DFT results

1. 4H-Ge, with -3% equibiaxial strain applied parallel to (0001): DFT (PBE) lattice constant a 3.951 Å, lattice constant c 13.49 Å; vs measured: unstrained Ge (4-layer polytype, P63/mmc): a = 3.99, c = 13.107 Å (powder X-ray diffraction refinement)
2. PtGeSe (space group Pca21): DFT (PBEsol) lattice constant a 6.012 Å, lattice constant b 6.054 Å, lattice constant c 5.987 Å, density 10.57 g/cm³, mean distance to the nearest neighbour 2.467 Å, shortest distance between two atoms 2.463 Å; vs measured: a = 6.015, b = 6.072, c = 5.992 Å (diffraction, on the paper's own axes), density 10.52 g/cm³ (orthorhombic, X-ray density)
3. Hf2TiC3 (space group P-3m1): r2SCAN meta-GGA lattice constant a 3.216 Å, lattice constant c 7.844 Å
4. chalcopyrite CuAlS2: DFT (PBE) lattice constant a 5.350 Å, lattice constant c 10.57 Å; vs measured: a = 5.323 Å
5. TaW3S8 (space group Pmm2), substitutional Nb impurity at the W site (site 3 of 3), 1 in every 6 substituted: r²SCAN+D3(BJ) lattice constant a 3.235 Å, lattice constant b 12.20 Å, lattice constant c 5.608 Å, mean distance from the doped site to its 6 nearest neighbours 2.448 Å, change in volume per atom 1.159 %
6. L11 CuNi: DFT (PBEsol) lattice constant a 2.477 Å, lattice constant c 12.23 Å, density 9.372 g/cm³, mean distance to the nearest neighbour 2.477 Å, shortest distance between two atoms 2.477 Å
7. In2GaN3 (space group P3m1), substitutional Al impurity at the Ga site (site 1 of 2), 1 in every 6 substituted: DFT (PBE) lattice constant a 3.454 Å, lattice constant c 16.92 Å, mean distance from the doped site to its 4 nearest neighbours 1.980 Å, change in volume per atom -0.580 %
8. BiSbTe3 (space group C2/m): r²SCAN+D3(BJ) lattice constant a 20.95 Å, lattice constant b 4.333 Å, lattice constant c 7.523 Å, density 6.990 g/cm³, mean distance to the nearest neighbour 3.042 Å, β of the conventional cell 96.81 °
9. PdTiMoS6 (space group Cm), Se substituting for S (site 1 of 6), 1 in 30: PBE+D3(BJ) lattice constant a 11.40 Å, lattice constant b 3.148 Å, lattice constant c 9.653 Å, mean distance from the doped site to its 3 nearest neighbours 2.609 Å, change in volume per atom 0.481 %
10. PdSe2 (space group Pa-3), Sb substituting for Se, 12.5% Sb: rev-vdW-DF2 lattice constant a 6.268 Å, mean distance from the doped site to its 4 nearest neighbours 2.637 Å, change in volume per atom 2.003 %
11. WSiGe (space group Cmmm), substitutional Sn impurity at the Ge site, doped with 12.5% tin: DFT-LDA lattice constant a 4.607 Å, lattice constant b 8.016 Å, lattice constant c 4.600 Å, mean distance from the doped site to its 10 nearest neighbours 2.714 Å, change in volume per atom 2.020 %
12. Ru3IrO8 (space group P2/m), substitutional N impurity at the O site (site 4 of 4), doped with 6.25% nitrogen: DFT-LDA lattice constant a 4.431 Å, lattice constant b 3.085 Å, lattice constant c 8.879 Å, mean distance from the doped site to its 3 nearest neighbours 1.898 Å, change in volume per atom 0.160 %
13. Bi5Sb3 (space group R3m): r2SCAN meta-GGA lattice constant a 8.943 Å, lattice constant c 12.12 Å
14. KMo2AgC2 (space group P-6m2): DFT (PBEsol) lattice constant a 3.108 Å, lattice constant c 10.81 Å, density 6.659 g/cm³, mean distance to the nearest neighbour 2.295 Å, shortest distance between two atoms 1.997 Å
15. InGaSTe (space group P-6m2): PBE+D3(BJ) lattice constant a 3.955 Å, lattice constant c 16.53 Å, density 5.104 g/cm³, mean distance to the nearest neighbour 2.616 Å, mean distance from Te to its 3 nearest neighbours 2.790 Å
16. Zr2Ta3C5 (space group C2/m), Pb substituting for Ta (site 1 of 2), 11.1% Pb: DFT (PBEsol) lattice constant a 10.67 Å, lattice constant b 3.234 Å, lattice constant c 7.915 Å, mean distance from the doped site to its 6 nearest neighbours 2.383 Å, change in volume per atom 2.627 %
17. WCo2Ni2Si7 (space group R3m), substitutional Ga impurity at the Si site (next to 1 Co, 3 Ni, 3 Si and 3 W), doped with 4.76% gallium: DFT (PBEsol) lattice constant a 3.787 Å, lattice constant c 38.13 Å, mean distance from the doped site to its 10 nearest neighbours 2.616 Å, change in volume per atom 0.382 %
18. GeAsSe, sheet: DFT (PBE) lattice constant a 5.119 Å, lattice constant b 10.37 Å, height between the outermost atoms 3.430 Å
19. ordered InP0.6As0.4 (space group Cm): r2SCAN meta-GGA lattice constant a 7.329 Å, lattice constant b 21.16 Å, lattice constant c 4.234 Å
20. BeGePAs (space group R3m), substitutional S impurity at the As site, doped with 25% sulfur: DFT (PBEsol) lattice constant a 3.710 Å, lattice constant c 18.29 Å, mean distance from the doped site to its 4 nearest neighbours 2.223 Å, change in volume per atom -1.017 %
21. α-Si3N4 (space group P31c), substitutional Ge impurity at the Si site (site 2 of 2), 1 in every 12 substituted: DFT (PBE) lattice constant a 7.854 Å, lattice constant c 5.685 Å, mean distance from the doped site to its 4 nearest neighbours 1.836 Å, change in volume per atom 1.569 %
22. Y2LuScO6 (space group R3): DFT (PBE) lattice constant a 5.655 Å, lattice constant c 14.78 Å
23. Si-III: DFT (PBE) lattice constant a 6.661 Å, density 2.525 g/cm³, mean distance to the nearest neighbour 2.334 Å, shortest distance between two atoms other than H 2.334 Å; vs measured: a = 6.636 Å (Si-III (BC8), metastable, recovered to ambient pressure), density 2.559 g/cm³ (Si-III (gamma), cubic, metastable, after pressure release)
24. ordered Sn0.75Ge0.25Se2 (space group P-3m1): PBE+D3(BJ) lattice constant a 3.782 Å, lattice constant c 23.78 Å